Computed values

Q: What does GGA-PBE give for Zr3TiS8 (Amm2) (at 4.5 GPa)?
A: The lattice parameter a is 4.273 Å, the b-axis length is 8.686 Å, the c is 12.43 Å, the crystallographic density Dx is 4.161 g cm⁻³, the nearest-neighbor distance averaged over all atoms is 2.494 Å and the minimum first-shell coordination distance d_min of Ti is 2.423 Å.

Task: estimate the r2SCAN meta-GGA result for a sheet of GaTe (+6% biaxial strain in its plane).
Answer: strain energy 55.80 meV per atom and average in-plane stress (tensile positive) 3.720 N/m

Q: What does GGA-PBEsol give for Sn3Pb2BaO9 (P4/mmm) (under uniaxial strain of +1.5% in the [110] direction)?
A: The strain energy is 1.953 meV per atom and the σ (uniaxial, tension positive) is 3.250 GPa.

Q: What does GGA-PBEsol give for α-WO3 (P4/nmm) (-1.5% (001) biaxial strain)?
A: The cell volume per atom is 14 Å3/atom.
Experiment gives unstrained WO3 (P4/nmm) a volume of 13.83 Å³/atom (diffraction).